PBEsol gives Pt₇ZrGe₂ (space group I4/mmm) a V/N of 16.2 Å³ per atom.

GFN1-xTB (tight binding) predicts that AlGa₂As₂P (space group F222) has a V/N of 18.5 Å³ per atom.

PBEsol gives ZnCd₄Se₂S₃ (space group P1) a V/N of 24.8 Å³ per atom.

OFR2 predicts that CoUBa₂O₆ (space group Fm-3m) (remark: doubtful) has a V/N of 13.5 Å³ per atom.

MACE-MPA-0 (machine-learned potential) gives Co2Pd2PtMn4 (space group C2/m) a V/N of 13.8 Å³ per atom.

PBEsol gives Co₂SrP₄ (space group I4/mmm) a V/N of 16.2 Å³ per atom.

N12 predicts that Hf5ZrS3 (space group R3) has a V/N of 18.6 Å³ per atom.

r2SCAN predicts that In₃AuBa (space group Fmm2) has a V/N of 27.9 Å³ per atom.

r2SCAN predicts that GaSr₂Te₄ (space group P2₁/m) has a V/N of 34.2 Å³ per atom.

PET-OMat-S (machine-learned potential) gives GaAl₃S₄Se₂ (space group Cm) a V/N of 25.3 Å³ per atom.

r2SCAN gives AlCo₂Zr₂ (space group C2/m) a V/N of 15.8 Å³ per atom.

N12 gives AgRaPoF (space group P4/nmm) a V/N of 27.0 Å³ per atom.

PBEsol gives ordered Zr₀.₅Ti₀.₅O₂ (space group P-42₁m) a V/N of 11.5 Å³ per atom.

r2SCAN predicts that AlCoAg₂S₄ (space group C2) has a V/N of 20.6 Å³ per atom.

r2SCAN predicts that GaCu₇Si₂ (space group I4/mmm) has a V/N of 13.1 Å³ per atom.

rev-vdW-DF2 gives Mo₃TeSSe₄ (space group Cm) a V/N of 21.0 Å³ per atom.

r2SCAN predicts that PtPd₅La₂Si (space group Cm) has a V/N of 18.7 Å³ per atom.

PBEsol gives tetragonal zircon BiVO4 (space group I41/amd) a V/N of 14.3 Å³ per atom. Experimentally, BiVO4 (I41/amd) has a volume of 14.63 Å³/atom (diffraction).

PBEsol predicts that Al₂C (space group P-3m1) has a V/N of 12.2 Å³ per atom.

PET-OMat-S (machine-learned potential) gives Ni₂SrGe₂ (space group I4/mmm) a V/N of 18.1 Å³ per atom.

SevenNet-0 (machine-learned potential) gives NbW4Mo (space group Cmm2) a V/N of 16.6 Å³ per atom.

PBEsol predicts that Mo₅NbCN₅ (space group Pm) has a V/N of 10.1 Å³ per atom.

PBEsol gives Ga₂AlLi₃O₆ (space group Cm) a V/N of 10.6 Å³ per atom.

PBEsol predicts that Pb₃CdZr₅ (space group P6₃/mcm) has a V/N of 21.9 Å³ per atom.